Computed values

| formula | symmetry | system | experiment | functional | remark | V/N [Å³/atom] |
|---|---|---|---|---|---|---|
| YB | P21/m | - | - | PET-OMAD-S (machine-learned potential) | - | 18 |
| orthorhombic WP | - | - | volume 14.39 Å³/atom (diffraction) | AM05 | - | 14 |
| LaPt2Cd2 | I4/mmm | - | - | PBEsol | - | 21 |
| AlRh2NiC | P4/mmm | - | - | HISS | - | 12 |
| Pb5SSe2Te2 | R3m | - | - | r2SCAN | - | 31 |
| TaWGeSi3 | P4mm | +0.8% (100) biaxial strain | - | HSE06 | - | 14 |
| NaBi2TaO6 | R3 | +3% biaxial strain in the (10-10) plane | - | SevenNet-l3i5 (machine-learned potential) | - | 16 |
| Zn4InGaO7 | P63/mmc | +1% uniaxial strain parallel to [1-100] | - | r2SCAN | - | 12 |
| TaNb3Ni2 | Amm2 | -0.8% (100) biaxial strain | - | HISS | - | 15 |
| Hf4S5Te3 | Pm | - | - | HSE06+D3(BJ) | - | 24 |
| KNa2CuO2 | I4/mmm | - | - | PET-MAD-S 1.6+D3(BJ) (machine-learned potential) | - | 16 |
| ZrCdCu | P-6m2 | - | - | MACE-MPA-0 (machine-learned potential) | - | 18 |
| NbNi4Ga | P-1 | - | - | HSE06 | doubtful: it relaxed to a cell whose proportions differ from the given one's by over 8% | 12 |
| CaHfIr | P4/nmm | - | - | r2SCAN | - | 24 |
| IrCd2 | Fm-3m | - | - | WC | - | 21 |
| K2NaRhF6 | Fm-3m | - | volume 14.62 Å³/atom (diffraction) | PBEsol | - | 15 |
| HgBr3 | C2 | - | - | PET-OMat-S (machine-learned potential) | - | 44 |
| PbHg2MgTe3S | P1 | - | - | PET-MAD-S 1.6 (machine-learned potential) | - | 34 |
| KCaI2Br | P1 | - | - | r2SCAN | - | 42 |
| orthorhombic SiS2 | Ibam | +1.5% uniaxial strain parallel to [100] | unstrained SiS2 (Ibam): volume 24.96 Å³/atom (diffraction) | rVV10 | doubtful: it relaxed to a cell whose proportions differ from the given one's by over 8% | 24 |
| Pb2SeS | P4mm | - | - | rVV10 | - | 29 |
| YPtAs | P63mc | - | - | PBEsol | - | 20 |
| Ga2Se3 | I41md | - | Ga2Se3 (Cc): volume 24.56 Å³/atom (diffraction) | HISS | - | 28 |
| Heusler TiFe2Ga | - | - | volume 12.54 Å³/atom (diffraction) | MS2 | - | 12 |